Calculated properties

Within r²SCAN+rVV10, SnS2 [Fdd2] is found to have an enthalpy of formation of -0.40 eV/atom. Experimentally, SnS2 (P-3m1) has a formation enthalpy of -167 kJ/mol (298 K). ZrSnTe [I4/mmm] was studied in r²SCAN+rVV10, where its enthalpy of formation equals -0.69 eV/atom. Within r²SCAN+rVV10, Sr6Y2Al4O15 [C2] is found to have an enthalpy of formation of -3.40 eV/atom. ordered Hg0.25Zn0.75Te [P-43m] was studied in r²SCAN+rVV10, where its enthalpy of formation equals -0.43 eV/atom. Within HSEsol, rhombohedral aluminium carbide [R-3m] is found to have an enthalpy of formation of -0.18 eV/atom. Measurements on Al4C3 (R-3m) find a formation enthalpy of -51.6 kcal/mol (298 K). La3Cu4Ga4 [Immm] was studied in r2SCAN meta-GGA, where its enthalpy of formation equals -0.48 eV/atom. Y2CdN [Cmcm] was studied in r2SCAN meta-GGA, where its enthalpy of formation equals -1.12 eV/atom. Within r2SCAN meta-GGA, Ca3AuN [Pm-3m] is found to have an enthalpy of formation of -0.84 eV/atom. YScO2 [R-3m] was studied in r2SCAN meta-GGA, where its enthalpy of formation equals -3.16 eV/atom. TaMoN [P4/nmm] was studied in r2SCAN meta-GGA, where its enthalpy of formation equals -0.89 eV/atom. Within r2SCAN meta-GGA, SrGa2As2O7 [R32] is found to have an enthalpy of formation of -2.01 eV/atom. Ba7ZrN6 [Pbcn] was studied in r2SCAN meta-GGA, where its enthalpy of formation equals -0.85 eV/atom. Within DFT (PBEsol), InTiN2 [R-3m] is found to have an enthalpy of formation of -0.59 eV/atom. Ag2CuPTe4 [Pmn21] was studied in HSEsol, where its enthalpy of formation equals -0.04 eV/atom. Hg2BeTe3 [Cc] was studied in r²SCAN+rVV10, where its enthalpy of formation equals -0.24 eV/atom. Within optB86b-vdW, Zr4ON3 [Cmmm] is found to have an enthalpy of formation of -2.15 eV/atom. Zr3SiO8 [I-42m] was studied in PBE0, where its enthalpy of formation equals -3.40 eV/atom. Within r2SCAN meta-GGA, LaRh5Si2 [Immm] is found to have an enthalpy of formation of -0.84 eV/atom. Within r2SCAN meta-GGA, RbNb4O5F [P4/mmm] is found to have an enthalpy of formation of -2.54 eV/atom. PbGe2O6 [P-31m] was studied in r2SCAN meta-GGA, where its enthalpy of formation equals -1.54 eV/atom. Within r²SCAN+rVV10, γ-InSe [R3m] is found to have an enthalpy of formation of -0.65 eV/atom. In the lab, InSe (R3m) shows a formation enthalpy of -118 kJ/mol (at 298 K). Within r2SCAN meta-GGA, lanthanum oxyselenide (La2O2Se) [P-3m1] is found to have an enthalpy of formation of -3.40 eV/atom. V3GaC2 [P63/mmc] was studied in r2SCAN meta-GGA, where its enthalpy of formation equals -0.60 eV/atom. Within HSEsol, orthorhombic distrontium silicide is found to have an enthalpy of formation of -0.42 eV/atom. As measured, it has a formation enthalpy of -0.4115 eV/atom (powder, 298 K, Knudsen effusion mass spectrometry and weight loss). Ba(N3)Cl [P2_1/m] was studied in r²SCANh, where its enthalpy of formation equals -1.06 eV/atom. Within r2SCAN meta-GGA, La4TaN5 [I4/m] is found to have an enthalpy of formation of -1.41 eV/atom. Within r2SCAN meta-GGA, Ba2Zr3S8 [C2/m] is found to have an enthalpy of formation of -2.03 eV/atom. Within r2SCAN meta-GGA, Ba2YAgO4 [P4/mmm] is found to have an enthalpy of formation of -2.62 eV/atom. ordered BeSn0.5Si0.5As2 [I-4] was studied in r2SCAN meta-GGA, where its enthalpy of formation equals -0.26 eV/atom. AlPSe2S2 [P222] was studied in r²SCAN+rVV10, where its enthalpy of formation equals -0.55 eV/atom. RbScPo2 [R-3m] was studied in HSE06 hybrid DFT, where its enthalpy of formation equals -1.19 eV/atom. LaCuS2 [P21/c] was studied in r2SCAN meta-GGA, where its enthalpy of formation equals -1.69 eV/atom.